Simulation summary

TlAl3Te5 in I212121 by r2SCAN+rVV10 -> formation energy -0.5 eV/atom
IrAsI in P-3m1 by r2SCAN+D3 -> formation energy -0.2 eV/atom
CoFeSe$_4$ in P2/m by DFT (r2SCAN) -> formation energy -0.3 eV/atom
NiFe$_4$Ti$_3$O$_{12}$ in P1 by r2SCAN+U -> formation energy -2.3 eV/atom
Sr2CoOsO6 in P-1 by DFT (r2SCAN) -> formation energy -2.1 eV/atom
H2SO4 in C2/c by r2SCAN+rVV10 -> formation energy -1.2 eV/atom [observed: H2SO4 (phase not stated): formation enthalpy -193.1 kcal/mol, or -1.196 eV/atom (from rhombic sulfur and gaseous elements)]
Eu$_4$P$_2$O in I4/mmm by r2SCAN+rVV10 -> formation energy -1.8 eV/atom
SrRh4Sn2 in I4/mcm by DFT (PBE) -> formation energy -0.4 eV/atom
MoS$_2$Cl$_3$ in Immm by DFT (PBE) -> formation energy -0.7 eV/atom
K2HgCoO4 in C2 by r2SCAN+U -> formation energy -1.1 eV/atom
PdO2 in Pnma by DFT (PBE) -> formation energy -0.3 eV/atom
Cs2NaAlAs2 in Ibam by r2SCAN+rVV10 -> formation energy -0.8 eV/atom
double perovskite Y$_2$CoMnO$_6$ by r2SCAN+U -> formation energy -2.9 eV/atom
α-LiAlO$_2$ by DFT (r2SCAN) -> formation energy -3.0 eV/atom [observed: LiAlO2 (P41212): formation enthalpy -1190 kJ/mol (298 K, Kubaschewski's thermochemical tables)]
Ba$_2$MgGe$_2$ in P4/mbm by DFT (PBE) -> formation energy -0.4 eV/atom
Heusler ScPt$_2$Sn by DFT (PBE) -> formation energy -0.9 eV/atom